Formula  Symmetry  Method  Atomic volume [Å^3/atom]  measured
C14H13NO4  Pc, monoclinic  r²SCAN+rVV10  9.1  -
PaSrRb2Se4  P2/m, monoclinic  r²SCAN+rVV10  32.9  -
IrRbSe2  P-3m1, trigonal  r²SCAN+rVV10  24.0  -
Np3Tl4KO12  I4/mmm, tetragonal  r²SCAN+U  16.8  -
AlCu5Pt2  Pbam, orthorhombic  r²SCAN  12.7  -
Au3Pd4Zr  I4/mmm, tetragonal  r²SCAN  16.5  -
Pt2Pd5Ni2  C2/m, monoclinic  r²SCAN  14.3  -
Sr11Sb10  I4/mmm, tetragonal  r²SCAN+rVV10  34.0  volume 33.36 Å³/atom (130 K, diffraction)
ordered ScPtIn1.5Ga0.5  Cm, monoclinic  r²SCAN  19.7  -
InPt4Sc2Si  Amm2, orthorhombic  r²SCAN  17.1  -
SnAgCu6  P-6m2, hexagonal  r²SCAN  13.4  -
PtSc4GeO  Cmcm, orthorhombic  r²SCAN  17.9  -
IrMn3Ge  P213, cubic  r²SCAN  14.6  -
Sc8As3Te4S  R-3m, rhombohedral  r²SCAN  22.5  -
Cr(NH3)2HP2O7·3H2O  P-1  r²SCAN+U+rVV10  8.7  -
SnZn3Na2As4  Cm, monoclinic  r²SCAN  22.5  -